{"compound": "monoclinic In5S7", "space_group": "C2/m", "method": "linear response in r2SCAN", "λe-ph": 0.35}
{"compound": "trigonal GeSb4Se4", "space_group": "P-3m1", "method": "rev-vdW-DF2", "mass per unit volume [g/cm^3]": 5.95, "formation energy ΔEcp relative to the most competing phases [meV atom⁻¹]": 9, "DOS at EF [per eV per atom]": 0.02}
{"compound": "brannerite-type CdO6V2", "expt.": "volume = 12.01 Å³/atom (diffraction)", "method": "r2SCAN+U", "volume per atom [Å³/atom]": 11.9}
{"compound": "SmOF", "space_group": "R-3m", "method": "r2SCAN", "fraction of the positive contribution to thermal expansion canceled by modes with negative Grüneisen parameters at 300 K (r2SCAN) [%]": 0.00, "mean linear thermal expansion coefficient at 300 K within the full quasi-harmonic approximation (r2SCAN) [×10⁻⁶ K⁻¹]": 11.9, "maximum coefficient of linear thermal expansion in any direction at 300 K (r2SCAN) [×10⁻⁶ K⁻¹]": 14.1, "lowest linear thermal expansion coefficient in any direction at 300 K (r2SCAN) [×10⁻⁶ K⁻¹]": 9.7, "spread of the three axial thermal expansion coefficients at 300 K (r2SCAN) [×10⁻⁶ K⁻¹]": 4.4}
{"compound": "trigonal Ba3IrO9Sc2", "space_group": "P-3m1", "method": "HSE06", "optical dielectric constant": 5.05, "frequency of the softest optical mode at the Brillouin-zone center [cm^-1]": 96, "highest zone-centre vibrational frequency including the LO shift [cm^-1]": 788, "largest principal value of Z*(Sc) [e]": 4.94, "greatest of the three principal refractive indices": 2.26}
{"compound": "tetragonal SSe3Y4", "space_group": "I4/mmm", "method": "PBEsol with the coupling to phonons", "γ [mJ/(mol K²)]": 15.66}
{"compound": "cubic BaO3Ta", "space_group": "Pm-3m", "method": "r2SCAN", "G [GPa]": 100, "Young's modulus (Y) [GPa]": 257}
{"compound": "hexagonal MoReSi2", "space_group": "P-6m2", "method": "a learned potential, Reuss's bound at 300 K, on a structure that the potential relaxed and DFT didn't", "Reuss-averaged bulk modulus BR at 300 K (ML potential) [GPa]": 221.4}
{"compound": "orthorhombic Ga2GeN4Zn", "space_group": "Pmn21", "system": "temperature: 300", "method": "HSE06", "HSE06 lattice thermal conductivity κ_lat in the c direction at 300 K from the phonon Boltzmann equation [W/(m·K)]": 97.81}
{"compound": "LaAsO", "space_group": "I41/amd", "method": "r2SCAN", "K0 [GPa]": 74}
{"compound": "orthorhombic O6Sn2Zr", "space_group": "Cmmm", "method": "HSE06", "calculated band-gap energy [eV]": 3.56}
{"compound": "hexagonal BF7S", "space_group": "P63mc", "method": "r2SCAN+D3", "K0 [GPa]": 12}